Calculated properties

r2SCAN+rVV10 shifted to the HSE06 gap gives monoclinic Na2Y(CO3)2(OH) (C2/c) a direct absorption edge (α = 1 μm⁻¹) of 6.84 eV, a calculated absorption onset relative to the band gap of 0.12 eV, a direct absorption edge (α = 10 μm⁻¹) of 8.12 eV, a direct-transition absorption coefficient α(589 nm) of 0.00 per μm and an ideal solar cell efficiency for a 0.5 μm thick absorber with direct absorption only of 0.0 %.
r²SCAN gives Y3InC (Pm-3m) a CIELAB lightness L* of 72, a redness (a*) of 4, a b* (CIELAB color) of -8 and a chroma C* of 9.
HSE gives orthorhombic Eu3TiO6 (Cmc21) a calculated VBM–CBM gap of 0.0 eV.
r²SCAN gives LaZrGa3 (Cmcm) an optical absorption per unit volume of a small spherical particle in water between 400 and 700 nm of 14 μm²/μm³ and an optical absorption per unit volume of a small spherical particle in water between 700 and 1350 nm of 5.3 μm²/μm³.
r²SCAN predicts that hexagonal Ni6Ge2P (P-62m) has a bulk modulus B0 of 195 GPa.
HSE predicts that monoclinic Cs3InPu2Br9 (C2/m) has a calculated VBM–CBM gap of 0.0 eV.
r2SCAN shifted to the HSE06 gap gives monoclinic Ca2Ru3O8 (C2/m) a calculated absorption onset relative to the band gap of 0.09 eV, a direct absorption edge (α = 10 μm⁻¹) of 2.05 eV and an ideal solar cell efficiency for a 0.5 μm thick absorber with direct absorption only of 24.3 %.
r2SCAN+U predicts that trigonal NiZrTeO6 (P-31c) has an average spin moment ms per Ni site including the moments it induces of 2 Bohr magnetons.
r²SCAN gives tetragonal Sr2Ir4InGe3 (P-4m2) (remark: metallic, and in good metals electrons carry most of the heat) a ratio of bulk modulus to shear modulus of 2.73, a longitudinal sound velocity vL of 4.25 km/s, a transverse sound velocity of 2.11 km/s, an average sound velocity of 2.37 km/s, a Debye temperature θD of 262 K and a minimal lattice thermal conductivity (k_min) of 0.65 W/(m·K).
r²SCAN predicts that trigonal TlInGeF6 (P3m1) has an indium 5p occupation number per atom of 0.4, a centroid of the occupied In 5p PDOS (E_VBM = 0) of -4.14 eV, a germanium 4s occupation number per atom of 0.5, a centroid of the occupied Ge 4s PDOS (E_VBM = 0) of -8.65 eV, a germanium 4p occupation number per atom of 0.7 and a centroid of the occupied Ge 4p PDOS (E_VBM = 0) of -5.95 eV.
r²SCAN predicts that MgZnGa5 (P4/mmm) has a (ρλ)_max (worst transport axis) of 8.17 ×10⁻¹⁶ Ω m².
r2SCAN+rVV10 gives monoclinic cadmium diarsenide (P21/c) an elastic constant C11 of 81.0 GPa, an elastic constant C12 of 42.9 GPa, an elastic constant C13 of 40.9 GPa, an elastic constant C22 of 72.7 GPa, an elastic constant C23 of 24.5 GPa and an elastic constant C33 of 86.5 GPa.
HSE gives monoclinic K3Dy2TmO6 (C2/m) (remark: 4f levels left out) a calculated direct gap Eg^dir of 5.67 eV.
r²SCAN gives Ba2Au4ZnIn3 (P-4m2) an indium 5s occupation number per atom of 1.5, an occupied In 5s band centre relative to EF of -5.48 eV, an indium 5p occupation number per atom of 2.6 and an occupied In 5p band centre relative to EF of -2.63 eV.
r²SCAN predicts that TmCoC (P42/mmc) has a (ρλ)_max (worst transport axis) of 69.2 ×10⁻¹⁶ Ω m².
r²SCAN predicts that tetragonal La2Pd3AgSi4 (P-4m2) has a bulk modulus B0 of 122 GPa.
r2SCAN+rVV10 predicts that SnBi3 (R-3m) has an optical absorption per unit volume of a small spherical particle in water between 400 and 700 nm of 6.5 μm²/μm³ and an optical absorption per unit volume of a small spherical particle in water between 700 and 1350 nm of 2.0 μm²/μm³.
r²SCAN predicts that cubic Ba4PuNb3O12 (Im-3m) has a cell volume per atom of 15 A^3/atom.
r²SCAN predicts that Cu2CdF8 (I422) has a formation enthalpy of -1.8 eV atom⁻¹.
r²SCAN predicts that tetragonal Sr2Pd3AuSi4 (P-4m2) has a ħω_p (intraband, unscreened) of 4.90 eV, a ħω of the lowest plasmon of 14.66 eV, a −ε1/ε2 at 633 nm of 0.70, a solar-weighted absorptance of an optically thick sample of 38 %, a visible light transmittance of a 10 nm film of 47 % and a hyperbolic window width of 0.00 eV.
r2SCAN+U gives monoclinic ZnVMoO4 (C2/c) a magnetic moment per atom of 0.0 μ_B/atom.
r2SCAN+rVV10 shifted to the HSE06 gap gives triclinic C8H12N2O3 (P-1) a RI at 589 nm (vibration direction 15° from a) of 1.51, a refractive index (589 nm, 45° from c) of 1.92 and a refractive index at 589 nm for light polarized at 42° to b of 1.94.
r²SCAN predicts that tetragonal SrNi4Ga2 (I4/mcm) has a plasma energy of 3.22 eV, a Fermi velocity vF (rms) of 2.56 ×10⁵ m/s, a product of resistivity and mean free path of 14.3 ×10⁻¹⁶ Ω m², a plasma frequency along the direction where it is lowest of 2.59 eV, a largest principal plasma frequency of 4.20 eV and a best-axis ρλ of 9.12 ×10⁻¹⁶ Ω m².
r²SCAN predicts that monoclinic CsCu3Zn2V2O10Cl (C2) has an effective hole mass along a direction 8° from the a axis of 2.6 m₀, a hole effective mass at 8° from the c* axis of 3.3 m₀ and a b-axis hole mass mh,b of 3.5 m₀.
r²SCAN predicts that tetragonal Ac2H5 (I41/amd) has a density of states at the Fermi level of 0.13 per eV per atom.
HSE gives trigonal Li3CmAs2 (P-3m1) a calculated VBM–CBM gap of 0.0 eV.
r²SCAN gives trigonal Y7Co6Sn23 (P-3m1) a tin 5p occupation number per atom of 2.6 and an occupied Sn 5p band centre relative to EF of -3.22 eV.
r²SCAN gives hexagonal Mg3PdAl3Sn2 (P-62m) a CIELAB lightness L* of 83, a redness (a*) of 4, a b* (CIELAB color) of -1 and a chroma C* of 5.
r2SCAN+U+rVV10 predicts that monoclinic Fe2IrI8 (Cm) has a dNN(Fe–I) of 2.51 Å and a dNN(Ir–I) of 2.68 Å.
r²SCAN gives α-HgI2 (P42/nmc) a bandgap (r2SCAN, SOC not included) of 1.49 eV. When HgI2 (P42/nmc) is measured, the band gap is 2.13 eV.
r2SCAN+U+rVV10 shifted to the HSE06 gap gives CaPbMnCl6 (P-31c) a refractive index at 589 nm (E ⊥ c) of 1.91 and an index of refraction for c-polarized light (589 nm) of 1.90.
r2SCAN+rVV10 gives Rb3TlTh2Se6 (C2/m) a cell volume per atom of 34 A^3/atom.